Within PBEsol, Pd9AgBi2 [P4/mmm] (at 2 GPa) is found to have a calculated E_gap of 0.00 eV.
Within PET-MAD-S 1.6 (machine-learned potential), VZr5C6 [C2/m] is found to have an atomic volume of 12.4 Å^3/atom.
Within HSE06, Ca2Ir4InGe3 [P-4m2] (-1.2% uniaxial strain along [001]) is found to have a calculated E_gap of 0.00 eV.
tetragonal MgSc₂Pb₂ [No. 127] was studied in LDA, where its mean density of states in a window of roughly ±0.2 eV centred on E_F equals 0.510 states/eV per atom.
Within HSE06, orthorhombic gallium vanadate [No. 63] (uniaxial strain ∥ [100]: +0.75%) is found to have an atomic volume of 11.6 Å^3/atom.
Within PBEsol, monoclinic PtPdV₆Si₄ [No. 6] (keeping the PtPdNi₆Si₄ lattice) is found to have a mean density of states in a window of roughly ±0.4 eV centred on E_F of 0.659 states/eV per atom.
Within r2SCAN, tetragonal PrRuSi [No. 129] (remark: 4f moments left out) is found to have a net magnetic moment μ of 0.00 μ_B/atom.
triclinic sodium manganese dioxide [No. 2] was studied in r2SCAN, where its atomic volume equals 10.7 Å^3/atom. In the lab, NaMnO2 (C2/m) shows a volume of 10.70 Å³/atom (diffraction).
Within r2SCAN+D3(BJ), Sb4Se2S3 [C2/c] is found to have a calculated lowest direct bandgap of 0.702 eV.
Within r2SCAN, In2AsP [Pmc21] is found to have a density ρ of 5.145 g/cm^3 and a ⟨d_NN⟩ of 2.579 Å.
tetragonal V₅CuFe₄ [No. 123] was studied in AM05, where its mean density of states in a window of roughly ±0.2 eV centred on E_F equals 1.195 states/eV per atom, its electron spin polarization in an energy window around E_F equals 2.92 % and its highest spin magnetic moment among all atomic sites equals 0.499 Bohr magnetons.
Within PBEsol, trigonal Ag₂Ni [No. 164] is found to have a bulk modulus B_0 of 144 GPa.